Computed values

Pd2SiGeS6 [Cm]
functional: TASK
hole mass (harmonic mean over directions): 1.141 m_e

Sn2Pb3S2Se3 [R3m], -1.5% biaxial strain parallel to (11-20)
functional: DFT (r2SCAN)
lowest optical phonon at the zone centre (negative if imaginary): -37.62 cm⁻¹

SnNi3N [Pm-3m], -1.5% biaxial strain parallel to (111)
functional: BLYP
density of states within about 0.2 eV of the Fermi level: 0.853 states/eV per atom
energy relative to the unstrained cell: 1.842 meV/atom
mean in-plane stress, positive in tension: -1.596 GPa

BiSrKI6 [P312], with the lattice vectors of KCaBiI6
functional: DFT (r2SCAN)
remark: without LO-TO splitting
highest zone-center phonon: 142 cm-1

ZnMg3Se4 [P-43m]
functional: DFT-PBEsol
volume: 25 Å³/atom

wurtzite GaP [P63mc], +0.8% uniaxial strain along [11-20]
functional: GFN1-xTB (tight binding)
energy relative to the unstrained cell: 0.464 meV/atom
uniaxial stress, positive in tension: 0.826 GPa

Al3GaLa [I4mm]
functional: PET-MAD-S 1.6 (machine-learned potential)
shear modulus (Hill average): 38.91 GPa
Young's modulus (Hill average): 100.1 GPa
elastic constant C11: 123.7 GPa
elastic constant C12: 50.78 GPa
elastic constant C13: 55.16 GPa
elastic constant C33: 132.1 GPa

WNb3 [Fm-3m]
functional: DFT-PBEsol
resistivity at 300 K: 9 μΩ cm

Si3C [P3m1], at 3 GPa
functional: hybrid DFT (HSE06)
calculated band gap: 0.0 eV

Ga2AuLa [R-3m], +1.5% biaxial strain parallel to (0001)
functional: PET-MAD-S 1.6 (machine-learned potential)
volume: 22 Å³/atom

MgNa2GeTe4 [I-4]
functional: DFT (r2SCAN)
remark: doubtful: it relaxed to a cell whose proportions differ from the given one's by over 8%
volume: 35 Å³/atom

magnesium fluosilicate [Fm-3m]
functional: DFT-PBEsol
shear modulus (Hill average): 49.68 GPa
Young's modulus (Hill average): 126.2 GPa
elastic constant C11: 220.3 GPa
elastic constant C12: 27.38 GPa
elastic constant C44: 30.78 GPa

HfGeO4 [Pmn21]
functional: MACE-MPA-0 (machine-learned potential)
lowest optical phonon at the zone centre (negative if imaginary): -101.5 cm⁻¹

1T-zirconium(IV) telluride, under uniaxial strain of +2% in the [11-20] direction
functional: r²SCAN+D3(BJ)
mean transverse strain: -0.434 %

Al4SbAs3 [P21]
functional: GFN1-xTB (tight binding)
remark: without LO-TO splitting
highest zone-center phonon: 375 cm-1

GaB3Sb2As2 [Cm], under uniaxial strain of +2% in the [010] direction
functional: SOGGA
remark: without LO-TO splitting
highest zone-center phonon: 636 cm-1

Cu2ZnSnS4 [I-42m]
functional: DFT-PBEsol
lowest optical phonon at the zone centre (negative if imaginary): 73.22 cm⁻¹

SnGe3 [R-3m], under uniaxial strain of +3% in the [11-20] direction
functional: DFT (r2SCAN)
volume: 26 Å³/atom

Cd5MgSe6 [P3m1]
functional: PET-OMAD-S+D3(BJ) (machine-learned potential)
mean lattice thermal conductivity at 300 K: 3.450 W/(m K)
lattice thermal conductivity across the c axis at 300 K: 3.703 W/(m K)
lattice thermal conductivity along the c axis at 300 K: 2.942 W/(m K)
mean lattice thermal conductivity at 300 K with a single isotope of each element: 3.517 W/(m K)

AlB2-type titanium diboride [P6/mmm], under uniaxial strain of -2.25% in the [11-20] direction
functional: DFT (r2SCAN)
volume: 8 Å³/atom
expt.: unstrained TiB2 (P6/mmm): volume 8.59 Å³/atom (diffraction)

Ni2MoSi2 [P4/mbm]
functional: PET-OMat-S (machine-learned potential)
bulk modulus: 205 GPa

BAlAs2 [Pmm2]
functional: hybrid DFT (HSE06)
lowest optical phonon at the zone centre (negative if imaginary): 75.35 cm⁻¹

Ti4Bi2SbAs5 [Pm]
functional: DFT-PBEsol
density of states within about 0.4 eV of the Fermi level: 0.359 states/eV per atom
shear modulus (Hill average): 60.11 GPa
Young's modulus (Hill average): 152.2 GPa
highest zone-centre vibration of the computed cell: 318.4 cm⁻¹
energy of mixing from Ti2BiSb3 and Ti2BiAs3 in the Fmm2 structure: 6.733 meV/atom
Poisson's ratio (Hill average): 0.266

Pb3ZrSr4O12 [P-1], +1.6% biaxial strain parallel to (010)
functional: DFT (LDA)
calculated band gap: 1.2 eV